DFT results

compound & symmetry & case & theory & remark & result & lab value \\
\hline
chromium thiophosphate & C2/m & 2D slab, layer number N = 1 & HSE06 & - & calculated bandgap 2.20 eV & bulk CrPS4 (C2/m): optical gap 1.4 eV (optical absorption edge) \\
Ge₂NiPd & Pmc2₁ & (010) surface plane, 5.9 Å slab & r2SCAN & - & DOS near EF (about ±0.2 eV) 0.528 states/eV per atom & - \\
Li & Im-3m & (110) surface, 14.6 Å film & r2SCAN & - & E_vac − EF 3.20 eV & Li (Im-3m): work function 2.9 eV \\
N₃Nb₂Ti & Cmcm & (010) surface plane, 22.9 Å slab & PBEsol & - & DOS near EF (about ±0.2 eV) 0.400 states/eV per atom & - \\
SnGe2 & C2/m & (100) surface, 12.6 Å film, hydrogen-capped & PBEsol & - & E_vac − E_CBM 4.09 eV & - \\
Al₆NbTa & C2/m & - & PBE & - & DOS near EF (about ±0.4 eV) 0.166 states/eV per atom & - \\
VMnP & P4/nmm & (100) surface, 8.7 Å film & PBE & doubtful & total magnetic moment per atom 0.52 Bohr magnetons per atom & - \\
AsGa₂P & P3m1 & (112̄0) surface plane, 5.9 Å slab & HSE06@PBE & - & calculated bandgap 1.55 eV & bulk AsGa2P (alloy, F-43m): band gap 2.0 eV (300 K) \\
Ba₃I₄O₂Sr & Cm & - & MACE-MPA-0 (machine-learned potential) & - & G_VRH 8.65 GPa; Young's modulus (Voigt–Reuss–Hill average) 23.03 GPa; maximum zone-centre vibrational frequency of the computational cell 393.1 cm⁻¹; energy of mixing ΔE_mix (reference states: Sr₂OI₂ and Ba₂OI₂, both in space group Ibam) 4.742 meV atom⁻¹; Voigt-Reuss-Hill Poisson ratio ν_VRH 0.332; longitudinal wave speed cL in a polycrystal 2.686 km/s & - \\
CTaV & P3m1 & - & MACE-MPA-0 (machine-learned potential) & without LO-TO splitting & top zone-centre optical mode 537 cm⁻¹ & - \\
GeSi₂Sn & R3m & neutral tin vacancy (V_Sn), 52-atom cell, μi = μi(pure element) & MACE-MPA-0 (machine-learned potential) & - & energy of formation 1.13 eV & - \\
AuGaO2 & P63/mmc & neutral Au vacancy, 32-atom cell, from the pure elements & PBE & - & energy of formation 0.04 eV & - \\